hexagonal ordered Co2Ge0.5Si0.5 in P-6m2, hexagonal, at 6 GPa | DFT (LDA) | calculated band gap Eg: 0.0 eV
monoclinic Mg3Al2N4 in C2/c, monoclinic, +2.4% uniaxial strain parallel to [100] | DFT-PBEsol | me*: 0.27 mₑ
zinc-blende SiGe in F-43m, +1% biaxial strain in the (001) plane, other dimensions held | GFN1-xTB (tight binding) | calculated band gap Eg: 0.3 eV; vs experimental value: Si0.5Ge0.5 (alloy, amorphous): optical gap = 1.43 eV (film, hydrogenated a-Si,Ge:H, about 50 at.% Ge, magnetron sputtered, Tauc plot)
tetragonal BaPd2Sb2 in P4/mmm, tetragonal, (001) in-plane biaxial strain of +2% | DFT-PBEsol (remark: without LO-TO splitting) | highest-frequency Γ mode without LO–TO splitting: 180 1/cm
C11b tungsten silicide, (001)-plane biaxial strain: -2.4%, cell clamped out of plane | DFT-PBE (remark: without LO-TO splitting) | highest-frequency Γ mode without LO–TO splitting: 444 1/cm; vs experimental value: WSi2 (I4/mmm): highest zone-centre phonon = 450 cm⁻¹ (film, Raman scattering)
monoclinic HfZrTi2Si4 in Pm, monoclinic, (001) in-plane biaxial strain of +2.4% | DFT-PBEsol | average volume per atom: 16 Å³ per atom
Ni4CuAl5 in P-6m2 | DFT-PBEsol | density: 5.816 g/cm³ | ⟨dNN⟩: 2.465 Å | a: 2.729 Å | cell parameter along the c axis: 19.17 Å | average Ni-site bond length (12 nearest neighbors): 2.593 Å
trigonal Ge2Si in P3m1, trigonal | DFT-PBE | C33: 154.9 GPa | C44: 47.16 GPa | isotropic Poisson ratio (VRH): 0.201 | HV (empirical estimate): 7.907 GPa | vL (polycrystal): 5.750 km/s | polycrystalline transverse sound velocity: 3.518 km/s
trigonal ordered SnS1.5Se0.5 in P3m1, trigonal, (0001) in-plane biaxial strain of -1% | PBE+D3(BJ) | average volume per atom: 23 Å³ per atom
orthorhombic ordered NiGe0.5Si0.5 in Pmc21, orthorhombic, +2% uniaxial strain parallel to [001] | DFT-PBE | a: 3.378 Å | lattice parameter b: 5.734 Å | cell parameter along the c axis: 5.399 Å | density: 6.926 g/cm³ | ⟨dNN⟩: 2.327 Å | minimum first-shell distance around Si: 2.299 Å
tetragonal zirconium(IV) sulfide (ZrS2) in P42/nmc, tetragonal | DFT-HSE06 | calculated band gap Eg: 1.6 eV; vs experimental value: ZrS2 (P-3m1): band gap = 1.82 eV
cubic Mn2Os2O7 in Fd-3m, cubic | PBE+U | average volume per atom: 12 Å³ per atom
monoclinic Ga5AlAs6 in Cm, monoclinic | HSE06@PBE | calculated min. direct gap: 1.057 eV
orthorhombic Zn2CdSe3 in Cmc21, orthorhombic | PBEsol+D3(BJ) | calculated min. direct gap: 0.906 eV
Sc2Se2Te, free-standing 2D crystal | DFT-r2SCAN | EA: 4.8 eV
TaZrS4 in P2/m | PBE+D3(BJ) | density: 5.564 g/cm³ | ⟨dNN⟩: 2.483 Å | a: 5.742 Å | lattice parameter b: 3.455 Å | cell parameter along the c axis: 6.023 Å | conventional-cell β: 90.29 deg